As measured, unstrained Li3N (P6/mmm) has a = 3.648, c = 3.875 Å (293 K, powder X-ray diffraction). As measured, unstrained Li3N (hexagonal, P6/mmm) has a density of 1.27 g/cm³ (298 K). Li3N (P6/mmm) (-1% uniaxial strain along [0001]) was studied in DFT-PBEsol, where its cell length a equals 3.611 angstrom, its unit cell dimension c equals 3.811 angstrom, its ρ equals 1.344 g/cm³, its nearest-neighbor distance averaged over all atoms equals 1.995 angstrom, its distance from nitrogen to the closest atom in its first coordination shell equals 1.905 angstrom and its distance from N to its farthest first-shell neighbor equals 2.085 angstrom.